zinc-blende zirconium(IV) carbide (F-43m, #216) by DFT (LDA) → computed band gap 0.39 eV
SnSiC2 (P63mc), -0.5% uniaxial strain along [0001] by DFT (LDA) (remark: doubtful: it includes the strain energy of another functional's geometry) → strain energy -1.866 meV/atom
tetragonal cadmium diiodide (CdI<sub>2</sub>) (P4<sub>2</sub>/nmc, #137), using the HgI<sub>2</sub> cell parameters by DFT (LDA) → bulk modulus K 18 GPa; vs observed: unstrained CdI2 (CdI2 type, P-3m1): bulk modulus = 18.04 GPa (298 K, isothermal, Hill average from single-crystal constants, Brillouin scattering)
yuanjiangite (AuSn) by PET-OMat-S (machine-learned potential) → mean atomic volume 23.9 Å³ per atom; vs observed: volume = 22.35 Å³/atom (diffraction)